At the hybrid DFT (HSE06) level, Ga4Au2Sc3 [No. 12] shows a DOS within ~0.2 eV of E_F of 0.361 states/eV per atom.

At the DFT (r2SCAN) level, AgMg5 [I4/mcm] (on the lattice of AgIn5) shows a DOS within ~0.4 eV of E_F of 0.391 states/eV per atom.

At the DFT-PBEsol level, NpCuSbO [P4/nmm] shows a volume per atom of 17.1 A^3/atom.

According to SevenNet-0 (machine-learned potential), BaCoO2 [Cmme] (+1.5% biaxial strain in the (010) plane) has a volume per atom of 16.0 A^3/atom. Experiment gives unstrained BaCoO2 (P3121) a volume of 16.62 Å³/atom (diffraction).

According to DFT (r2SCAN), Al3PtTi2 [No. 166] has a ρ of 6.603 g cm⁻³, a mean distance to the closest neighbouring atom of 2.662 Å, a unit-cell parameter a of 5.149 Å, a c of 12.21 Å and a mean distance between the titanium site and the 16 closest atoms of 3.021 Å.

According to r2SCAN+D3(BJ), C3H5AuFN [No. 11] has a volume per atom of 10.3 A^3/atom.

At the DFT-PBEsol level, NbHf3CN2 [No. 44] shows a formation energy from the elements of -1.30 eV atom⁻¹.

According to PBEsol+D3(BJ), ordered Mg0.5Cd0.5Se [No. 156] has a calculated minimum direct energy gap of 1.392 eV.

At the DFT-PBEsol level, Ni4Pd3Fe [No. 139] shows a DOS within ~0.2 eV of E_F of 0.979 states/eV per atom, a spin polarization around the Fermi energy of -61.27 %, a Hill shear modulus of 91.67 GPa, a VRH Young's modulus of 240.4 GPa, a C11 of 295.5 GPa and a C12 of 169.2 GPa.

At the PET-OMat-S (machine-learned potential) level, Ta3Co2Ga3 [P-62m] shows an incompressibility of 169 GPa.

At the DFT-PBEsol level, AgIn3As2Te2 [P-4m2] shows a formation energy from the elements of -0.20 eV atom⁻¹.

At the hybrid DFT (HSE06) level, Al4NiRu2 [No. 166] shows a lowest zone-centre optic mode frequency (negative when imaginary) of 93.51 1/cm.

At the optPBE-vdW level, ordered Sn0.6Si0.4 [No. 166] (P = 2 GPa) shows a DOS within ~0.2 eV of E_F of 0.056 states/eV per atom.

At the hybrid DFT (HSE06) level, IrBaSiO6 [No. 149] (cell parameters taken from BaIrGeO6) (remark: doubtful) shows a calculated VBM–CBM gap of 0.92 eV.

According to HISS, FeSi2 [I4/mmm] has a volume per atom of 12.0 A^3/atom. Experimentally, FeSi2 (P4/mmm) has a volume of 12.88 Å³/atom (diffraction).

According to DFT-PBEsol, MnLaGe [No. 59] (90° spin spiral) has a unit-cell parameter a of 4.195 Å, a b lattice parameter of 4.223 Å, a c of 7.035 Å, a ρ of 7.102 g cm⁻³ and a mean distance to the closest neighbouring atom of 2.696 Å.

At the SCAN0 level, Ac2SiI2 [No. 164] (cell parameters taken from Ac2SiBr2) shows a calculated VBM–CBM gap of 1.43 eV.

At the hybrid DFT (HSE06) level, Mo4Bi3LaN12 [No. 5] shows a mean distance between the lanthanum site and the 6 closest atoms of 2.558 Å.

At the hybrid DFT (HSE06) level, Bi2AlSr [No. 123] shows a DOS within ~0.2 eV of E_F of 0.326 states/eV per atom and an average v_F of 9.470 10⁵ m/s.

At the DFT (r2SCAN) level, Lu2OS2 [P21/c] (at 2.5 GPa) shows a unit-cell parameter a of 8.054 Å, a b lattice parameter of 6.710 Å, a c of 6.695 Å, a ρ of 8.012 g cm⁻³, a mean distance to the closest neighbouring atom of 2.387 Å and a d_min(Lu–first shell) of 2.189 Å.

At the SevenNet-l3i5 (machine-learned potential) level, CuCa2F8 [No. 12] shows a lowest zone-centre optic mode frequency (negative when imaginary) of 76.74 1/cm.

At the DFT (r2SCAN) level, AlZn2LiSe4 [No. 82] shows a volume per atom of 22.7 A^3/atom.

According to DFT (r2SCAN), Zn2MoTi2Zr [No. 65] has a distance from zirconium to the furthest atom in its first coordination sphere of 3.297 Å.

At the DFT (LDA) level, TlInCdGeTe4 [I222] (remark: doubtful: the gap is so narrow that the bands may be crossed or inverted) shows a calculated minimum direct energy gap of 0.100 eV.

At the PBEsol+DMFT level, CuLaSe3 [No. 167] shows a largest long-lived d-shell local moment in the paramagnetic state of 0.007 μB, a largest instantaneous d-electron local moment of 0.320 μB and a quasiparticle mass enhancement of 1.001.

According to GLLB-SC, MoBaO4 [No. 88] (P = 16 GPa) has a calculated VBM–CBM gap of 6.32 eV. Experimentally, MoBaO4 (scheelite, I41/a) at ambient pressure has an optical gap of 4.5 eV (powder, ball-milled 5 h at 500 rpm, crystallite size 24 nm, UV-Vis absorption).

At the SCAN level, delafossite AgAlO2 [R-3m] (+1.5% uniaxial strain along [11-20]) shows a volume per atom of 11.0 A^3/atom. In experiments on unstrained AgAlO2 (P63/mmc), the volume is 11.09 Å³/atom (diffraction).

At the WC level, YTiF6 [Fm-3m] (-0.5% biaxial strain in the (110) plane) shows a DOS within ~0.2 eV of E_F of 0.878 states/eV per atom, a spin polarization around the Fermi energy of 100 % and a largest single-site spin moment (m_max) of 0.883 μB.

At the hybrid DFT (HSE06) level, MnI3 [P63/mcm] (spins parallel) shows a largest single-site spin moment (m_max) of 4.245 μB.

According to vdW-DF-C09, BaCaMo2O8 [I-4] has a CBM effective mass of 2.21 m_0.

According to vdW-DF-cx, Sn6Cu3Ag2Pd [No. 156] (+1% [0001] uniaxial strain) has a DOS within ~0.4 eV of E_F of 0.366 states/eV per atom.

According to DFT-PBEsol, MgZn3Se2Te2 [Cmm2] has a photon energy at which the absorption coefficient reaches 10 μm⁻¹ of 2.555 eV, a reflectance (589 nm) of 26.12 %, a refractive index n (λ = 589 nm) of 3.075, a refractive index n (λ = 193 nm) of 1.793 and an imaginary refractive index (193 nm) of 2.369.